Simulation summary

formula & space group & system & method & computed band gap [eV] & lab value \\
\hline
CsRbTe & P4/nmm & -3% biaxial strain in the (001) plane & HSE06 hybrid DFT & 2.65 & - \\
rhodium (Rh) & R-3m & - & HSE06 hybrid DFT & 0.00 & Rh (Fm-3m): band gap = 0 eV (a metal, no gap) \\
PtGeS$_2$Se & C2/m & - & HSE06 hybrid DFT & 1.82 & - \\
InAl$_3$P$_2$As$_2$ & Amm2 & - & HSE06 hybrid DFT & 1.65 & - \\